Within vdW-DF-C09, NiPt [P-6m2] is found to have a net magnetization of 0.53 μB per atom. As measured, Ni0.5Pt0.5 (alloy, Fm-3m) has a saturation moment per atom of 0.22 μB (average moment per atom).
Within DFT-PBE, Al2PdAg [Fm-3m] (using the LiPdAl2 cell parameters) is found to have an average nearest-neighbor distance ⟨d_NN⟩ of 2.643 Å and an avg. NN distance at the Ag site (8 neighbors) of 2.643 Å.
CdS [P63mc] (on the lattice of CdSe) was studied in HSE06@PBE, where its calculated energy gap equals 1.61 eV. In experiments on unstrained CdS (P63mc), the band gap is 2.4 eV (bulk).
NiRuSi4 [R-3m] (under 9 GPa pressure) was studied in DFT-PBEsol, where its V/N equals 13.2 Å^3/atom.
Within MEAM (force field), MnCo3 [Pmmm] is found to have an isotropic shear modulus μ (Hill approximation) of 72.58 GPa, a Young's modulus E in the Hill approximation of 192.8 GPa, a Poisson's ratio (Hill) of 0.328, a longitudinal sound velocity v_l (polycrystalline) of 5.750 km/s, a polycrystalline shear wave velocity of 2.907 km/s and a Debye temperature from elastic constants of 433.7 K.
Within GW (G0W0@LDA), TiCaO3 [P4mm] is found to have a calculated lowest direct bandgap of 4.819 eV. In the lab, TiCaO3 (orthorhombic perovskite, Pnma) shows a smallest direct gap of 3.5 eV (Gamma-Gamma, approximate).
Within DFT-PBEsol, ZrSiC2 [P3m1] is found to have a ΔE_f of -0.01 eV/atom.
Within DFT-PBEsol, antiperovskite ZnCo3C is found to have a N(E) within ~0.2 eV of E_F of 0.827 states/eV per atom, a spin polarization around the Fermi energy of -47.70 % and a largest local spin magnetic moment μ_spin of 0.336 Bohr magnetons.
Within SCAN, a 2D sheet of SnSSe (in-plane strain: +2%, biaxial) is found to have a strain energy E_s of 8.247 meV/atom and a mean in-plane stress (σ_xx + σ_yy)/2 (negative in compression) of 1.662 N/m.
HfTaNb2N4 [C2/m] (-1% uniaxial strain along [100]) was studied in DFT-PBE, where its a-axis length equals 10.30 Å, its unit-cell edge length b equals 3.153 Å, its cell length c equals 5.509 Å, its calculated density equals 11.31 g/cm³, its average nearest-neighbor distance ⟨d_NN⟩ equals 2.186 Å and its shortest N–neighbor distance in the first coordination shell equals 2.159 Å.
ordered Cd0.25Zn0.75O [P3m1] (+0.75% (0001) biaxial strain) was studied in DFT-PBEsol, where its V/N equals 12.9 Å^3/atom.
Within GFN1-xTB (tight binding), rock-salt PbTe [Fm-3m] is found to have an isotropic shear modulus μ (Hill approximation) of 49.64 GPa, a Young's modulus E in the Hill approximation of 127.0 GPa, an elastic stiffness c11 of 318.6 GPa, an elastic stiffness c12 of -15.06 GPa, an elastic stiffness c44 of 14.98 GPa and a Poisson's ratio (Hill) of 0.280. In the lab, PbTe (Fm-3m) shows a shear modulus of 23.1 GPa, a Young's modulus of 54.1 GPa (300 K, ultrasonic pulse-echo), a C11 of 107.2 GPa (altaite, 298 K), a C12 of 7.64 GPa (single crystal, 303.2 K), a C44 of 13 GPa (302 K, ultrasonic pulse-echo) and a Poisson's ratio of 0.28 (rock salt, ultrasonic sound velocity).
ordered Ge0.2Si0.8 [R3m] (under uniaxial strain of +2% in the [0001] direction) was studied in DFT-PBE, where its a-axis length equals 3.891 Å, its cell length c equals 48.71 Å, its calculated density equals 2.885 g/cm³, its average nearest-neighbor distance ⟨d_NN⟩ equals 2.392 Å, its shortest Ge–neighbor distance in the first coordination shell equals 2.407 Å and its maximum first-shell bond length around germanium equals 2.457 Å.
Within HSEsol, AlB5N6 [P-6m2] is found to have a calculated lowest direct bandgap of 4.648 eV.
CsCdCl3 [Pm-3m] (on the lattice of CsCdBr3) was studied in hybrid DFT (HSE06), where its calculated lowest direct bandgap equals 3.011 eV. Experiment gives unstrained CsCdCl3 (P63/mmc) an optical gap of 4.75 eV (optical absorption).
ZnHgSeTe [R3m] was studied in DFT-PBE (remark: without LO-TO splitting), where its highest phonon wavenumber at q = 0 (without LO–TO splitting) equals 162 1/cm.